First-principles data

Q: What does DFT-r2SCAN give for monoclinic CoAuNi2Si4 (#6)?
A: The volume is 13 Å³/atom.

Task: estimate the DFT-PBEsol result for Sc2InAl2N5 (R-3m) (+1% uniaxial strain along [0001]).
Answer: mean transverse strain -0.174 %

Task: estimate the EAM (force field) result for rhombohedral NiAgCu4Al2 (#160).
Answer: elastic constant C11 166.4 GPa, elastic constant C12 92.61 GPa, elastic constant C13 71.32 GPa, elastic constant C33 180.6 GPa and elastic constant C44 15.40 GPa

Task: estimate the TPSS result for BiScO3 (R3m) (on the lattice of BiRuO3).
Answer: calculated smallest direct gap 3.193 eV

Q: What does DFT-PBEsol give for rock-salt PbTe (Fm-3m)?
A: The calculated smallest direct gap is 0.650 eV.
Experimentally, it has a smallest direct gap of 0.32 eV (rocksalt, 300 K, direct).

Q: What does DFT-PBEsol give for ZrSi7C4Ge4 (P3m1)?
A: The volume is 15 Å³/atom.

Task: estimate the DFT-PBEsol result for w-indium(III) nitride (-1.5% (0001) biaxial strain).
Answer: lowest optical phonon at the zone centre (negative if imaginary) 80.44 cm⁻¹

Q: What does DFT-PBE give for monoclinic InGa3O6 (#8) (-2% uniaxial strain parallel to [100])?
A: The mean electron mass is 0.20 m_e.

Task: estimate the DFT-PBEsol result for InGaNSb (R3m).
Answer: volume 21 Å³/atom

Task: estimate the DFT-PBEsol result for hexagonal manganese bismuth (#194) (P = 1.5 GPa).
Answer: density of states within about 0.2 eV of the Fermi level 0.513 states/eV per atom, mean Fermi velocity 5.527 10⁵ m/s, spin polarisation near the Fermi level 4.58 % and largest spin moment on one atom 3.227 μB
In the lab, MnBi (P63/mmc) at ambient pressure shows an ordered moment of 4.18 μB (for Mn, 10 K, neutron powder diffraction).

Q: What does DFT-PBE give for HfZr2GeO8 (C222)?
A: The energy of formation is -2.9 eV/atom.

Q: What does DFT-PBEsol give for rhombohedral Ti4C3 (#166)?
A: The volume is 12 Å³/atom.

Q: What does DFT-r2SCAN give for YPt5 (P6/mmm) (remark: doubtful)?
A: The density of states within about 0.2 eV of the Fermi level is 0.590 states/eV per atom.

Q: What does SevenNet-l3i5 (machine-learned potential) give for cubic BaSrHfTiO6 (#216)?
A: The energy of formation is -3.2 eV/atom.

Q: What does DFT-PBE give for tetragonal HfZrSi2O8 (#119)?
A: The energy of formation is -3.1 eV/atom.

Task: estimate the PET-OMAD-S (machine-learned potential) result for rhombohedral KCd4As3 (#166).
Answer: volume 26 Å³/atom
In the lab, it shows a volume of 25.91 Å³/atom (200 K, diffraction).

Task: estimate the PET-MAD-S 1.6 (machine-learned potential) result for Na2LiSc3S6 (P2/m) (at 5 GPa).
Answer: volume 17 Å³/atom

Q: What does MACE-MPA-0 (machine-learned potential) give for Sn4S2SeTe (I-4m2)?
A: The lowest optical phonon at the zone centre (negative if imaginary) is -95.17 cm⁻¹.

Q: What does PET-OMat-S (machine-learned potential) give for orthorhombic TaTi3Si4 (#47) (+1% (100) biaxial strain)?
A: The energy relative to the unstrained cell is 1.658 meV/atom and the mean in-plane stress, positive in tension is 1.754 GPa.

Task: estimate the DFT-r2SCAN result for monoclinic Ni2Sn3O8 (#5).
Answer: largest spin moment on one atom 1.640 μB

Task: estimate the DFT-PBEsol result for orthorhombic LiMg14Hf (#38).
Answer: volume 22 Å³/atom

Q: What does MACE-MPA-0 (machine-learned potential) give for diamond (carbon) (remark: without LO-TO splitting)?
A: The top optical phonon is 1161 cm-1.
Experimentally, it has a highest zone-centre phonon of 1332 cm⁻¹ (diamond, single crystal, T2g, Raman).

Task: estimate the DFT-PBEsol result for tetragonal BaSrAsCl (#123).
Answer: shear modulus (Hill average) 21.67 GPa, Young's modulus (Hill average) 54.41 GPa, elastic constant C11 63.71 GPa, elastic constant C12 34.38 GPa, elastic constant C13 8.91 GPa and elastic constant C33 102.3 GPa

Q: What does DFT-PBE give for trigonal Hg2SSe (#156) (-0.75% (0001) biaxial strain)?
A: The lattice constant a is 4.303 Å, the lattice constant c is 7.144 Å, the density is 7.423 g/cm³, the mean distance to the nearest neighbour is 2.623 Å, the shortest distance from Se to its first shell of neighbours is 2.682 Å and the longest distance from Se to its first shell of neighbours is 2.714 Å.